DFT results

| formula | space group | theory | maximum Pourbaix decomposition energy per Co atom at pH 0 from 1.23 to 1.8 V [eV] |
|---|---|---|---|
| trirutile Ta2CoO6 | - | derived from a Pourbaix diagram (r2SCAN+U, with tabulated energies of ions and oxides) | 0.66 |
| SnCoO3 | R-3, #148 | derived from a Pourbaix diagram (r2SCAN+U, with tabulated energies of ions and oxides) | 1.28 |